Computed values

* Ca3Ir4Al7 [No. 12]: DFT-r2SCAN atomic volume 18 Å³/atom
* TiTaB4 [No. 119]: DFT-r2SCAN atomic volume 9 Å³/atom
* C7H9N3O [No. 14]: r2SCAN+rVV10 atomic volume 9 Å³/atom
* Cs8Au4Br3Cl [No. 166]: r2SCAN+rVV10 atomic volume 46 Å³/atom
* LaRhPtAs2 [P4/nmm]: DFT-r2SCAN atomic volume 19 Å³/atom
* NaTlZnI4 [No. 11]: r2SCAN+rVV10 atomic volume 37 Å³/atom
* InGaSn2S5 [No. 36]: r2SCAN+rVV10 atomic volume 23 Å³/atom
* LiTi(CO3)(PO4) [No. 4]: DFT-r2SCAN atomic volume 14 Å³/atom
* Cu3FeS8 [No. 148]: DFT-r2SCAN atomic volume 15 Å³/atom
* Sc2TiPd5 [No. 55]: DFT-r2SCAN atomic volume 16 Å³/atom
* Sc2Ru3Al [No. 194]: DFT-r2SCAN atomic volume 16 Å³/atom
* CdH10C8O12 [No. 2]: r2SCAN+rVV10 atomic volume 9 Å³/atom; vs lab value: volume = 9.99 Å³/atom (291 K, diffraction)